trigonal Ca9As2Se6 (P-31m, trigonal); DFT-r2SCAN; shear modulus: 28 GPa; Young's modulus: 69 GPa
rhombohedral Sr3Ta4O12F2 (R-3m, rhombohedral); DFT-r2SCAN; shear modulus: 98 GPa; Young's modulus: 240 GPa
orthorhombic NiIr (Pnma, orthorhombic); DFT-r2SCAN; density: 16.51 g/cm³; energy above competing phases: 75 meV/atom; cohesive energy: 5.83 eV/atom; states at Fermi level: 1.13 per eV per atom
Pt3Si (Pnma); DFT-PBEsol; volume: 14.6 Å³ per atom
orthorhombic MgNi2O4 (Cccm, orthorhombic); r²SCAN+U; volume: 9.9 Å³ per atom
tetragonal TaW4Sb (I4/mmm, tetragonal); DFT-r2SCAN; energy of formation: 0.03 eV per atom
rhombohedral Cd2In2Se5 (R3m, rhombohedral), without spin polarization; r²SCAN+rVV10; volume: 27.6 Å³ per atom
Cs2Ba2Ca3H8S2 (I4/mmm); PBEsol ΔSCF, scaled to measurement; estimated energy of Ce³⁺'s lowest 4f-5d absorption: 2.14 eV
monoclinic Zr7N10 (C2/m, monoclinic); DFT-r2SCAN; volume: 13.8 Å³ per atom
cubic SnV2O7 (Pa-3, cubic); r²SCAN+U+rVV10; volume: 16.6 Å³ per atom
BeV2O6 (C2); DFT-r2SCAN; volume: 13.9 Å³ per atom
KTi3Mo10S26 (P63/m); DFT-r2SCAN; volume: 24.2 Å³ per atom
rhombohedral Hf4C3Bi2 (R-3m, rhombohedral), (0001) slab; DFT-r2SCAN (remark: on (0001), next to Bi); barrier to splitting gaseous H2 in r2SCAN: 3.28 eV; transition-state energy for splitting H2 in r2SCAN: 3.28 eV; energy of H2's fragments side by side in r2SCAN: 3.28 eV
trigonal Hf3CoIrCuInSb2 (P3m1, trigonal), (11-20) slab, without spin polarization; DFT-r2SCAN; surface energy: 1.85 J/m²
tetragonal MnPaU3N8 (I4mm, tetragonal); DFT-HSE06; computed least direct gap: 0.39 eV
V3O7 (C2); DFT-r2SCAN; volume: 11.6 Å³ per atom
triclinic Ag16In16PSe15S15At (P1, triclinic); HSEsol; density: 5.53 g/cm³; energy above competing phases: 17 meV/atom
hexagonal Al2B3C3 (P63/mcm, hexagonal); a learned potential, on a structure that the potential relaxed and DFT didn't; volume by a learned potential, on a structure that it relaxed and DFT didn't: 8.77 Å³ per atom; formation energy by a learned potential, on a structure that it relaxed and DFT didn't: 0.159 eV per atom; energy above rivals by a learned potential, on a structure that it relaxed and DFT didn't: 356 meV per atom
monoclinic Rb2Cr4O7 (P21/m, monoclinic); DFT-r2SCAN; volume: 12.1 Å³ per atom
tetragonal NaCuTe (I41md, tetragonal), (110) slab; the study of adsorption in HSE06+D4 (starting from r²SCAN's structures); adsorption energy of CO by HSE06+D4: -0.70 eV
triclinic Pd16BeBi7 (P-1, triclinic); DFT-PBEsol; energy of formation: -0.26 eV per atom
trigonal ordered Ba0.25Sr0.75Ni (P3m1, trigonal), hydrogen interstitial (H_i); DFT-r2SCAN; binding energy of one added H atom: 0.50 eV; volume that one added H atom takes up: -15.7 Å³; change of the cell's net moment with one H atom added: 0.63 μB
BaMgTe2 (R-3m); DFT-HSE06; computed least direct gap: 2.57 eV; computed band gap with spin-orbit coupling: 1.88 eV
trigonal CaMgBiI (P-3m1, trigonal), gap: HSE06, wavelength: 589, thickness: 500; r²SCAN+rVV10; computed Kane energy of the transition across the least direct gap: 0.00 eV
hexagonal Zr5Si4 (P63/mcm, hexagonal); DFT-r2SCAN; net moment: 0.00 μB per atom
tetragonal Ta4PtZn2 (I4/mmm, tetragonal), neutral vacant zinc site (Va_Zn); DFT-r2SCAN; change of the net moment by a vacancy: 0.00 μB
tetragonal Be4PaN4 (I41/amd, tetragonal); DFT-r2SCAN (remark: the magnetic order is undecided); largest atomic moment: 0.81 μB; magnetisation: 0.14 T; lead of parallel spins over the best other order: 2 meV per magnetic atom
orthorhombic Mg3PN (Pnma, orthorhombic), face: (0 0 1), atoms: as cut; a search for surface states (r²SCAN); computed part of the gap that surface states fill: 1.70 eV; computed reach of filled surface states into the gap: 0.33 eV; computed reach of empty surface states into the gap: 1.37 eV
monoclinic Na2Li2Sr2CaSi2N6 (Cm, monoclinic), (111) slab; DFT-r2SCAN (remark: may be polar); surface energy: 0.85 J/m²
AgAuAl2O4 (P2/m); DFT-r2SCAN; volume: 11.1 Å³ per atom
CeIn4Al3(BO3)8 (R-3); DFT-HSE06; computed band gap with spin-orbit coupling: 2.88 eV; density: 4.87 g/cm³; energy above competing phases: 67 meV/atom
tetragonal Au4Al3 (I4/mmm, tetragonal); DFT-r2SCAN; computed band gap: 0.00 eV